Calculated properties

Task: estimate the HSE06 result for orthorhombic tantalum(V) nitride (under +4.5% shear between [001] and [010]).
Answer: theoretical band gap E$_{g}$ 2.2 eV

Task: estimate the rev-vdW-DF2 result for HfZr2Se6 [P-31c] (+2% biaxial strain in the (0001) plane) (remark: doubtful: the gap is so narrow that the bands may be inverted).
Answer: harmonic mean of the directional hole effective masses 0.436 m0

Task: estimate the PBEsol result for IrLa4SeS2 [P2/m] (+1.2% uniaxial strain along [001]).
Answer: cell volume per atom 26 Å³ per atom

Q: What does PBEsol give for Hf$_{2}$Ir$_{3}$Ni$_{4}$ [C2/m, monoclinic]?
A: The density of states within about 0.2 eV of the Fermi energy is 0.922 states/eV per atom.

Q: What does PBEsol give for Au2HgSiSSe3 [Cm] (remark: doubtful: it relaxed to a cell whose proportions differ from the given one's by over 8%)?
A: The harmonic mean of the directional hole effective masses is 0.454 m0 and the median optical transition energy is 3.175 eV.

Q: What does PBEsol give for BeAs2 [C2/c] (-1.6% biaxial strain in the (001) plane)?
A: The theoretical direct band gap is 0.294 eV.

Q: What does PET-OMat-S (machine-learned potential) give for Mo$_{2}$FeTe$_{4}$ [P$\bar{1}$, triclinic]?
A: The polycrystalline shear modulus in the Voigt-Reuss-Hill approximation is 23.59 GPa, the Young's modulus (Voigt–Reuss–Hill average) is 58.66 GPa, the Poisson's ratio (Voigt–Reuss–Hill average) is 0.243, the v$_{L}$ (polycrystal) is 3.102 km s⁻¹, the v$_{t}$ (polycrystal) is 1.806 km s⁻¹ and the Debye characteristic temperature from elastic data is 204.3 K.

Task: estimate the HSE06 result for BaSr$_{3}$SeTe$_{3}$ [Amm2, orthorhombic] (-1% (010) biaxial strain).
Answer: distance from barium to the furthest atom in its first coordination sphere 3.433 angstrom and out-of-plane strain normal to (010) 0.305 %

Q: What does vdW-DF2 give for Mn$_{2}$Ga$_{2}$Si [P$\bar{3}$m1, trigonal] (alternating spin-up and spin-down (11$\bar{2}$0) planes) (remark: doubtful: it includes the strain energy of another functional's geometry)?
A: The ΔE vs. FM start is 136.0 meV per Mn atom.

Task: estimate the HSE06 result for Zr$_{2}$PdMn$_{3}$Al$_{2}$ [P3m1, trigonal] (in the ferromagnetic phase).
Answer: density of states within about 0.2 eV of the Fermi energy 0.353 states/eV per atom, spin polarisation near the Fermi level 1.14 % and largest local magnetic moment (spin contribution) 4.333 μB

Q: What does LDA (VWN) give for Fe3Ni [P2/m] (+2% uniaxial strain along [100])?
A: The density of states within about 0.2 eV of the Fermi energy is 1.157 states/eV per atom, the average Fermi velocity is 2.514 10⁵ m/s, the spin polarisation near the Fermi level is -29.13 % and the largest local magnetic moment (spin contribution) is 2.416 μB.

Task: estimate the MACE-MPA-0 (machine-learned potential) result for Ag$_{2}$CdCl$_{4}$ [C2/m, monoclinic].
Answer: polycrystalline shear modulus in the Voigt-Reuss-Hill approximation 6.92 GPa, Young's modulus (Voigt–Reuss–Hill average) 18.15 GPa, Poisson's ratio (Voigt–Reuss–Hill average) 0.311, v$_{L}$ (polycrystal) 2.449 km s⁻¹, v$_{t}$ (polycrystal) 1.283 km s⁻¹ and Debye characteristic temperature from elastic data 143.3 K

Q: What does optB86b-vdW give for TiSnS$_{2}$Se$_{2}$ [Cm, monoclinic]?
A: The density of states within about 0.2 eV of the Fermi energy is 0.258 states/eV per atom.

Q: What does r²SCAN give for Cd$_{3}$STe$_{2}$ [P3m1, trigonal]?
A: The ΔE$_{f}$ is -0.6 eV per atom.

Q: What does r²SCAN give for RbKGeF$_{6}$ [P312, trigonal]?
A: The lowest zone-centre optic mode frequency (negative when imaginary) is -51.55 1/cm.

Q: What does rev-vdW-DF2 give for phosphorus trifluoride (PF$_{3}$) [Ama2, orthorhombic] (+1.5% (100) biaxial strain)?
A: The electron band mass is 2.13 m0.

Task: estimate the rVV10 result for C$_{14}$H$_{18}$Au$_{2}$Cl$_{4}$N$_{2}$ [C2/m, monoclinic] (+1.5% (001) biaxial strain).
Answer: harmonic mean of the directional hole effective masses 1.423 m0, E$_{strained}$ − E$_{unstrained}$ 0.466 meV/atom and mean in-plane stress (negative in compression) 0.439 GPa

Q: What does vdW-DF-cx give for AgZn$_{2}$AlTe$_{4}$ [I$\bar{4}$2m, tetragonal] (remark: doubtful: it includes the strain energy of another functional's geometry)?
A: The ΔE$_{f}$ is -0.3 eV per atom.

Q: What does PBEsol give for Cr$_{3}$Ga [Pm$\bar{3}$n, cubic]?
A: The cell volume per atom is 12 Å³ per atom.
As measured, it has a volume of 12.58 Å³/atom (diffraction).

Q: What does r²SCAN give for CuAu-type NiPt?
A: The lattice constant a is 2.706 angstrom, the unit-cell edge length c is 3.582 angstrom, the calculated density is 16.06 g/cc, the average nearest-neighbor distance is 2.621 angstrom, the distance from nickel to the closest atom in its first coordination shell is 2.621 angstrom and the distance from nickel to the furthest atom in its first coordination sphere is 2.706 angstrom.

Task: estimate the AM05 result for PdMnO$_{2}$ [R$\bar{3}$m, rhombohedral].
Answer: magnetic moment per atom 0.8 Bohr magnetons per atom

Q: What does SevenNet-l3i5 (machine-learned potential) give for Ni$_{2}$Pd$_{4}$Cu$_{3}$Al$_{3}$ [P3m1, trigonal]?
A: The cell volume per atom is 13 Å³ per atom.

Task: estimate the r²SCAN result for GaVSe$_{4}$ [Pnc2, orthorhombic].
Answer: ΔE$_{f}$ -0.5 eV per atom

Task: estimate the HSE06 result for La3Cu2Cd4 [C2/m].
Answer: density of states within about 0.2 eV of the Fermi energy 0.662 states/eV per atom

Q: What does r²SCAN give for Cs3SO4F [P-43m]?
A: The K$_{0}$ is 27 GPa.

Q: What does LDA give for In$_{3}$Al$_{2}$N$_{4}$Sb [R3m, rhombohedral]?
A: The density of states within about 0.2 eV of the Fermi energy is 0.164 states/eV per atom.

Q: What does PET-OMat-S (machine-learned potential) give for Mg$_{2}$AuCu$_{3}$ [R$\bar{3}$m, rhombohedral]?
A: The elastic modulus C$_{44}$ is 29.36 GPa, the Poisson's ratio (Voigt–Reuss–Hill average) is 0.337, the v$_{L}$ (polycrystal) is 4.182 km s⁻¹, the v$_{t}$ (polycrystal) is 2.076 km s⁻¹ and the Debye characteristic temperature from elastic data is 277.6 K.

Q: What does HSE06 give for LuVPO [Pmma, orthorhombic] (lattice parameters set to LuVAsO values)?
A: The magnetic moment per atom is 0.0 Bohr magnetons per atom.

Task: estimate the DD-PBE0 result for GaAl$_{2}$P$_{3}$ [Cc, monoclinic] (-1% [100] uniaxial strain).
Answer: theoretical band gap E$_{g}$ 2.1 eV

Task: estimate the HSE06+D3(BJ) result for C$_{26}$H$_{17}$F$_{2}$NO$_{4}$ [P$\bar{1}$, triclinic] (at p = 6 GPa) (remark: doubtful: the cell isn't fully relaxed).
Answer: theoretical direct band gap 3.531 eV

Q: What does PBEsol give for SrCoPdO$_{6}$ [P$\bar{3}$1m, trigonal] (-1% [0001] uniaxial strain) (remark: doubtful: two programs disagree under PBEsol)?
A: The magnetic moment per atom is 0.2 Bohr magnetons per atom.

Task: estimate the HSEsol result for palladium disulfide (PdS$_{2}$) [Pnnm, orthorhombic] (+3.6% (100) biaxial strain).
Answer: density of states within about 0.2 eV of the Fermi energy 0.407 states/eV per atom